Simulation summary

crystal, symmetry, system, method, calculated E_gap [eV], lab value
Pb2ZrTiO6, P4mm, +1.6% uniaxial strain along [100], HSE06, 3.57, -
BaPbTi2O6, Pmm2, under uniaxial strain of +1% in the [001] direction, r2SCAN, 2.41, -
MoNbTe4, -, "freestanding sheet, constrained to the MoReTe4 lattice", r2SCAN, 0.00, -
SnCdZn2O4, Pm, -, r2SCAN, 0.59, -
shandite (Ni3Pb2S2), -, "under biaxial strain of +3% in the (0001) plane, other dimensions fixed", HSE06, 0.00, -
AgAlO2, P63/mmc, +1.5% biaxial strain in the (0001) plane, HSE06@PBE, 2.88, "AgAlO2 (Pna21): optical gap 2.95 eV (at an unstated temperature, on a powder)"
Ni3AgAl4, Cmmm, +1.5% equibiaxial strain in (001), PBEsol, 0.00, -
LuYO3, P3m1, constrained to the LaYO3 lattice, PBE, 3.44, -
RuIr2NbO8, Cmm2, -1% equibiaxial strain in (001), PBEsol, 0.00, -
ReO3-type aluminium fluoride, -, -1% equibiaxial strain in (001), r2SCAN, 8.78, unstrained AlF3 (R-3c): band gap 11.0 eV (approximate value)
Li4PbO4, Cmcm, -, vdW-DF-cx, 1.57, -
Al2SeS, R3m, -, PBE+D3, 1.27, -